DFT results

paraelectric LiNbO3 (R-3c), at 9 GPa | PET-OMAD-S (machine-learned potential) | mean atomic volume 10.0 Å³ per atom [measured: LiNbO3 (R-3c) at ambient pressure: volume = 10.29 Å³/atom (diffraction)]